Computed values

When GaIn₂Sb₃ (Imm2, no. 44) is calculated with DFT (PBEsol), the minimum optical phonon frequency ω_min at the Γ point (imaginary modes negative) is 39.28 1/cm.
When PdRuSi₂ (P2₁, no. 4) is calculated with SCAN, the calculated E_gap is 0.0 eV.
We ran DFT (PBEsol) on SnZnPAs (I2₁2₁2₁, no. 24) (-1.5% strain applied along the [001] axis) and found that its calculated E_gap is 0.3 eV.
Measurements on ZrTiO4 (alloy, Pbcn) find a band gap of 3.65 eV (diffuse reflectance at room temperature). When ZrTiO₄ (zirconium titanate) (I4̄m2, no. 119) is calculated with PBE0, the calculated E_gap is 4.5 eV.
When AgY₆Li (P6̄m2, no. 187) is calculated with PBE+SOC, the D(E) averaged from about 0.2 eV below to about 0.2 eV above EF is 1.578 states/eV per atom.
We ran GFN1-xTB (tight binding) on AlB₄N₃As₂ (Cm, no. 8) (remark: doubtful: it relaxed to a cell whose proportions differ from the given one's by over 8%; without LO-TO splitting) and found that its highest optical phonon frequency at Γ is 1177 1/cm.
In experiments on Si (Fd-3m), the highest zone-centre phonon is 520 cm⁻¹ (diamond cubic, single crystal, micro-Raman). We ran optB88-vdW on diamond cubic elemental silicon (Fd3̄m, no. 227) (remark: without LO-TO splitting) and found that its highest optical phonon frequency at Γ is 510 1/cm.
Measurements on SiO2 (P3221) find a formation enthalpy of -910.9 kJ/mol (298 K, Kubaschewski thermochemical tables). When alpha-quartz silicon dioxide (P3₂21, no. 154) is calculated with revPBE, the formation enthalpy is -2.7 eV/atom.
When TiSr₂N₂Br₂ (I4/mmm, no. 139) (under 5 GPa pressure) is calculated with hybrid DFT (HSE06), the calculated E_gap is 1.1 eV.
When ScCr2 (P63/mmc) is calculated with WC, the D(E) averaged from about 0.4 eV below to about 0.4 eV above EF is 1.363 states/eV per atom.
We ran DFT (LDA) on AgSi3 (P63/mmc) (remark: doubtful: it includes the strain energy of another functional's geometry) and found that its formation enthalpy is 0.5 eV/atom.
When CrTiNbN3 (P3m1) (-2% biaxial strain in the (0001) plane) is calculated with DFT (PBE), the spin polarization ratio near the Fermi energy is -2.76 %, the maximum site-projected spin moment is 2.342 μB and the average in-plane normal stress (+ tensile, − compressive) is -10.04 GPa.